Simulation summary

crystal & symmetry & case & functional & remark & result & experimental value \\
\hline
monoclinic At$_4$RaSr & P2$_1$/m & - & r2SCAN+rVV10 & - & density 7.09 g/cm^3; formation energy with respect to competing phases 19 meV atom⁻¹ & - \\
hexagonal BeIrNb & P$\bar{6}$2m & - & r2SCAN & - & volume 13.3 Å^3/atom & - \\
monoclinic F$_4$NaTi & P2$_1$/c & - & r2SCAN+U & - & max. AM spin splitting 0.01 eV; energy of the lowest non-altermagnetic order relative to the lowest altermagnetic order 0.0 meV per magnetic atom & - \\
orthorhombic Mg$_7$Sb$_2$Si$_2$ & Cmm2 & - & r2SCAN+rVV10 & - & density 2.89 g/cm^3; formation energy with respect to competing phases 46 meV atom⁻¹; E$_{coh}$ per atom 2.83 eV atom⁻¹ & - \\
orthorhombic BaS$_4$SnTl$_2$ & P2$_1$2$_1$2 & - & r2SCAN+rVV10 & - & enthalpy of formation -1.00 eV atom⁻¹ & - \\
Ca9Ge & Cmcm & - & PBE & - & volume 38.8 Å^3/atom & - \\
cubic Co$_4$MnSc$_3$ & Im$\bar{3}$m & - & r2SCAN & - & magnetization M 0.65 μB/atom & - \\
tetragonal AuBrF$_2$Sr$_2$ & P4mm & - & PBE & - & magnetization M 0.00 μB/atom & - \\
orthorhombic HgIn$_2$PbSe$_4$ & I222 & - & HSEsol & - & magnetization M 0.00 μB/atom & - \\
Rb2Li2SnO4 & C2/m & - & G0W0 with the Bethe-Salpeter equation (from r2SCAN) & estimated for the indirect exciton, with the direct one at 4.76 eV & computed optical bandgap at the G0W0/BSE level 4.47 eV & - \\
tetragonal Cs$_4$F$_{11}$Ni$_2$Rb$_3$ & I4/mmm & - & r2SCAN & - & enthalpy of formation -2.74 eV atom⁻¹ & - \\
tetragonal lithium tetrachlorozincate & I$\bar{4}$ & - & PBE & - & volume 23.9 Å^3/atom & Li2ZnCl4 (Fd-3m): volume = 19.77 Å³/atom (diffraction) \\
tetragonal rubidium copper trichloride & I4/mcm & - & r2SCAN+rVV10 & - & density 3.60 g/cm^3; formation energy with respect to competing phases -26 meV atom⁻¹; E$_{coh}$ per atom 3.23 eV atom⁻¹ & - \\
rock-salt cobalt(II) oxide & Fm$\bar{3}$m & - & r2SCANh & - & magnetization M 0.00 μB/atom & - \\
WC-type chromium monocarbide & - & - & PBE & - & K$_0$ 344 GPa & - \\
rhombohedral LuNaO$_2$ & R$\bar{3}$m & - & G0W0 with the Bethe-Salpeter equation (from r2SCAN) & - & computed optical bandgap at the G0W0/BSE level 5.92 eV; lowest direct exciton energy (G0W0+BSE) 5.92 eV; computed exciton binding energy E$_b$ accounted for in the optical band gap 0.53 eV & - \\
tetragonal Ba$_3$O$_{13}$U$_4$ & I4/mmm & - & r2SCAN & - & highest magnetic moment on any atom 0.84 μ_B; magnetic polarization J 0.00 T; magnetic energy difference ΔE = E$_{other}$ − E$_{FM}$ (lowest-energy other order) -4 meV per magnetic atom & - \\
Si2O3(SO4) & I-4c2 & - & HSE06 & - & magnetization M 0.00 μB/atom & - \\
half-Heusler lithium zinc antimonide & - & - & HSE06 & - & computed electronic band gap 1.41 eV & - \\
rhombohedral AsInY$_2$ & R$\bar{3}$m & no spin & r2SCAN & - & volume 27.3 Å^3/atom & - \\
C14 Fe$_2$Ti & - & transition: Curie & PBE force theorem, Monte Carlo & - & magnetic ordering temperature T$_C$ (force theorem) 843 K & - \\
tetragonal Cu$_2$HfSe$_4$Tl$_2$ & P4$_2$/mcm & - & r2SCAN+rVV10 & - & magnetization M 0.00 μB/atom & - \\
tetragonal GaLi$_2$O$_4$Tl & I$\bar{4}$2m & - & r2SCAN & - & enthalpy of formation -1.73 eV atom⁻¹ & - \\
claudetite II (arsenic trioxide) & - & - & r2SCAN+D4 & - & volume 16.2 Å^3/atom & volume = 15.74 Å³/atom (diffraction) \\